Simulation summary

| Crystal | Symmetry | System | Method | Result | measured |
|---|---|---|---|---|---|
| nickel antimonate (NiSb$_2$O$_6$) | No. 136 | - | r2SCAN+U | maximum on-site magnetic moment 1.71 Bohr magnetons; saturation magnetization 0.00 T; energy of the lowest non-ferromagnetic order relative to the ferromagnetic state -6 meV per magnetic atom | ordered moment 1.6 μB (for Ni, 1.5 K, neutron powder diffraction) |
| defect chalcopyrite zinc gallium telluride | - | temperature: 300, grain: 1 | hybrid DFT (HSE06) | κ$_L$ along c at 300 K (HSE06, phonon BTE) 5.98 W/m-K | - |
| double perovskite Sr$_2$TbRuO$_6$ | - | - | DFT (r2SCAN) | theoretical density 6.40 g/cm3; ΔE vs. competing phases -20 meV/atom | - |
| Li$_4$Sr$_2$MgSi$_2$N$_6$ | No. 12 | - | hybrid DFT (HSE06) | calculated E$_{gap}$ 4.18 eV | - |
| BaGa$_2$SiSe$_6$ | No. 1 | - | DD-r2SCANH with spin-orbit coupling | calculated E$_{gap}$ 3.51 eV | BaGa2SiSe6 (trigonal, R3): band gap 2.88 eV |
| CeMo$_2$Si$_2$C (0 0 1) surface | No. 123 | - | DFT (r2SCAN) | E$_{vac}$ − E$_F$ 2.45 eV | - |
| RaGeO$_3$ | No. 166 | - | DFT (r2SCAN) | calculated E$_{gap}$ 2.15 eV | - |
| Ta$_4$N$_5$ (tantalum nitride) | No. 87 | - | the bands' velocities (r2SCAN, with PBEsol's spin-orbit correction) | bare plasma frequency from the r2SCAN functional, after any correction for spin-orbit effects 5.31 eV | - |
| In$_6$Se$_3$S$_2$ | No. 11 | - | r2SCAN, on the structure from r2SCAN+rVV10, of the electrons alone, at long wavelengths | refractive index from the r2SCAN meta-GGA 3.225; r²SCAN-calculated refractive index anisotropy Δn 0.408 | - |
| CdSbP | C2 | - | r2SCAN+rVV10 | theoretical density 5.59 g/cm3; ΔE vs. competing phases 64 meV/atom; E$_{coh}$ 2.61 eV per atom | - |
| TiRhSi (titanium rhodium silicide) | No. 62 | (1 0 1) facet | DFT (r2SCAN) | E$_{vac}$ − E$_F$ 4.07 eV | - |
| NdNi₂Si₂ | I4/mmm | - | r2SCAN+rVV10 | width of the energy window where the principal components of Re ε differ in sign 0.00 eV; C*$_{ab}$ 11; CIE L* 66; CIELAB red–green component 10; b* (yellowness/blueness) -3; minimum plasma energy over polarizations 4.56 eV | - |